(010)-oriented Cr1 Ni1 Te2 surface (space group Imm2), 17.1 Å film | GGA-PBE | magnetization M 0.82 μB/atom
2H-tungsten(IV) telluride, sheet, 1 layer | HSE06@PBE | IP 4.72 eV
(101̄0)-oriented L11 NiCu surface, 5.7 Å film | GGA-PBEsol | surface energy 2.38 J/m²
zinc-blende boron monophosphide (space group F4̄3m) | GGA-PBE | calculated lowest direct band-gap energy E_dir 3.427 eV [measured: BP (F-43m): smallest direct gap 4.25 eV (film, photo- and electroreflectance)]
Pt3S2Se4 (space group P3m1), neutral S vacancy (site 1 of 2), 36-atom cell, from the pure elements | PBE+D3(BJ) | energy of formation 1.98 eV
orthorhombic cupric telluride, sheet, 1 layer | optB86b-vdW | density of states within about 0.2 eV of the Fermi energy 0.344 states/eV per atom
Mo2 S1 Se3 (space group Imm2), neutral molybdenum-site vacancy (VMo) (next to 4 S and 2 Se), 24-atom cell, from the pure elements | r2SCAN meta-GGA (remark: doubtful: it includes the strain energy of another functional's geometry) | energy of formation 6.28 eV
Al3 B2 Ga1 P6 (space group Pm) | GGA-PBE | average volume per atom 17.6 Å³/atom